{"formula": "Bi2SbTe3", "sg": "P3m1, trigonal", "case": "neutral Sb-on-Bi antisite (site 4 of 4), 36-atom supercell", "xc": "PBE+D3(BJ)", "mean outward NN displacement Δr around the defect [angstrom]": -0.058, "largest displacement of a host atom [angstrom]": 0.059}
{"formula": "Au2Al", "case": "(001) film, about 9 Å thick", "xc": "PBE", "computed energy gap [eV]": 0.00}
{"formula": "Sb2Te3", "sg": "R-3m, rhombohedral", "experimental value": "a = 4.262, c = 30.45 Å (tetradymite structure), density = 6.505 g/cm³ (trigonal)", "xc": "PBE+D3(BJ)", "a [angstrom]": 4.274, "c-axis length [angstrom]": 29.82, "mass per unit volume [g cm⁻³]": 6.615, "average nearest-neighbor distance ⟨dNN⟩ [angstrom]": 3.035, "mean layer spacing [angstrom]": 9.940}
{"formula": "hcp Re(0001)", "case": "11.1 Å thick", "xc": "EAM (force field)", "surface energy per unit area [J/m^2]": 2.25}
{"formula": "In6P2SbAs3", "sg": "Pm", "xc": "PBEsol", "heat of formation [eV/atom]": -0.16}
{"formula": "S", "sg": "Pm-3m, cubic", "experimental value": "S (Fddd): volume = 25.78 Å³/atom (diffraction)", "xc": "r²SCAN+D4", "volume per atom [Å³ per atom]": 16.8}
{"formula": "ordered MoSe0.75S1.25", "sg": "Cm, monoclinic", "case": "Mo-site Sc (site 2 of 4), 25% Sc doping", "xc": "LDA", "remark": "doubtful", "total magnetization of the cell [μB]": 0.002, "maximum site-projected spin moment [μB]": 0.001}
{"formula": "Si8O15N", "sg": "C2, monoclinic", "xc": "PBE+D3(BJ)", "maximum site-projected spin moment [μB]": 0.912}